| formula | space group | theory | V/N [Å³/atom] | experiment |
|---|---|---|---|---|
| cubic NaH | #225 | r²SCAN | 14 | volume = 14.53 Å³/atom (diffraction) |